Computed values

* cristobalite-type BAsO4 (space group I-4), (100) surface, 4.5 Å film: DFT (PBEsol) electron affinity 3.72 eV
* bcc indium metal: DFT-LDA volume 25.3 Å³/atom; vs measured: In (I4/mmm): volume = 25.49 Å³/atom (diffraction)